iron aluminum oxide Fe₃AlO₆ [#146], +1.6% uniaxial strain parallel to [0001]; GGA-PBE; directionally averaged hole effective mass (harmonic mean) 1.306 mₑ; maximum local spin moment 3.770 μB; total energy per atom referenced to zero strain 1.681 meV per atom; uniaxial stress (tension positive) 3.678 GPa
calcium tin lead chloride CaSnPbCl₆ [#149], (0001) in-plane biaxial strain of +2.4%, no out-of-plane cell relaxation; GGA-PBEsol; directionally averaged hole effective mass (harmonic mean) 0.925 mₑ; total energy per atom referenced to zero strain 6.072 meV per atom; average of the two in-plane principal stresses (tension taken as positive) 1.635 GPa
magnesium cadmium aluminum oxide MgCdAl₄O₈ [#216]; GGA-PBEsol (remark: doubtful); directionally averaged hole effective mass (harmonic mean) 1.070 mₑ
potassium lanthanum titanium oxide KLaTi₂O₆ [#25], cell parameters taken from KLaHf₂O₆; GGA-PBE (remark: doubtful); directionally averaged hole effective mass (harmonic mean) 1.571 mₑ
SnCs₂Br₃I₃ [#160], (11-20) in-plane biaxial strain of +2%, no out-of-plane cell relaxation; GGA-PBEsol; directionally averaged hole effective mass (harmonic mean) 0.669 mₑ; total energy per atom referenced to zero strain 2.081 meV per atom; average of the two in-plane principal stresses (tension taken as positive) 0.419 GPa
Ga₆P₃As₂Sb [#1]; GGA-PBEsol (remark: doubtful: it relaxed to a cell whose proportions differ from the given one's by over 8%); directionally averaged hole effective mass (harmonic mean) 0.134 mₑ
stannic sulfide, isolated sheet, both in-plane lattice constants changed by +4%; GGA-PBE; directionally averaged hole effective mass (harmonic mean) 1.890 mₑ; total energy per atom referenced to zero strain 30.84 meV per atom; average in-plane stress (tensile positive) 2.890 N/m
barium titanium tin oxide Ba₂TiSnO₆ [#123], +2% uniaxial strain parallel to [001]; r²SCAN+rVV10 (remark: doubtful); directionally averaged hole effective mass (harmonic mean) 1.161 mₑ
ordered Mg₀.₅Zn₀.₅O [#156], -1% (0001) biaxial strain; GGA-PBE; directionally averaged hole effective mass (harmonic mean) 0.853 mₑ; total energy per atom referenced to zero strain 1.682 meV per atom; average of the two in-plane principal stresses (tension taken as positive) -2.095 GPa
ilmenite-type manganese metagermanate [#148]; AM05; directionally averaged hole effective mass (harmonic mean) 2.341 mₑ; maximum local spin moment 4.362 μB [measured: ordered moment = 4.6 μB (for Mn, 4.2 K, time-of-flight neutron powder diffraction)]
Al2B3N4P [Imm2], +3.38% shear strain between [001] and [100]; GGA-PBE (remark: doubtful); directionally averaged hole effective mass (harmonic mean) 0.420 mₑ
Ca2TiSnO6 [Amm2]; LDA+U (remark: doubtful); directionally averaged hole effective mass (harmonic mean) 1.562 mₑ
cesium rubidium lithium bromide CsRbLi₄Br₆ [#12]; GGA-PBEsol; directionally averaged hole effective mass (harmonic mean) 0.896 mₑ
alpha-cristobalite silicon(IV) oxide [#92]; r²SCAN+rVV10; directionally averaged hole effective mass (harmonic mean) 1.996 mₑ
indium scandium oxide InScO₃ [#161], under 20 GPa; GGA-PBE (remark: doubtful); directionally averaged hole effective mass (harmonic mean) 2.058 mₑ
cubic perovskite yttrium monoaluminate [#221]; r²SCAN; directionally averaged hole effective mass (harmonic mean) 0.756 mₑ; polycrystalline shear modulus in the Voigt-Reuss-Hill approximation 154.4 GPa; E_VRH 376.0 GPa; ΔE relative to R-3c 95.70 meV per atom; Poisson's ratio νH in the Hill approximation 0.217
indium aluminum gallium selenide In₃AlGa₂Se₆, isolated sheet, both in-plane lattice constants changed by +1.2%; PW91; directionally averaged hole effective mass (harmonic mean) 2.616 mₑ
lead zirconium tin oxide Pb₂ZrSnO₆ [#160]; mBJ; directionally averaged hole effective mass (harmonic mean) 1.099 mₑ
Sc3AlO6 [Cm], -1.6% uniaxial strain along [010]; GGA-PBE; directionally averaged hole effective mass (harmonic mean) 2.381 mₑ; total energy per atom referenced to zero strain 2.672 meV per atom; uniaxial stress (tension positive) -4.427 GPa
mercury chromium oxide Hg₂CrO₄ [#15], cell parameters taken from Hg₂MoO₄; rev-vdW-DF2; directionally averaged hole effective mass (harmonic mean) 0.620 mₑ
PbGeSSe [Pmc21], -1.5% biaxial strain in the (010) plane, other dimensions held; LAK (remark: doubtful: it relaxed to a cell whose proportions differ from the given one's by over 8%); directionally averaged hole effective mass (harmonic mean) 1.072 mₑ; total energy per atom referenced to zero strain 2.783 meV per atom; average of the two in-plane principal stresses (tension taken as positive) -1.080 GPa
18R-ZnS [R3m], +1% uniaxial strain along [0001]; WC; directionally averaged hole effective mass (harmonic mean) 0.429 mₑ [measured: unstrained ZnS (phase not stated): hole mass = 0.59 m_e]
ordered InP₀.₈As₀.₂ [#119]; WC; directionally averaged hole effective mass (harmonic mean) 0.084 mₑ
Al₇As₂Sb₅ [#160]; LDA; directionally averaged hole effective mass (harmonic mean) 0.207 mₑ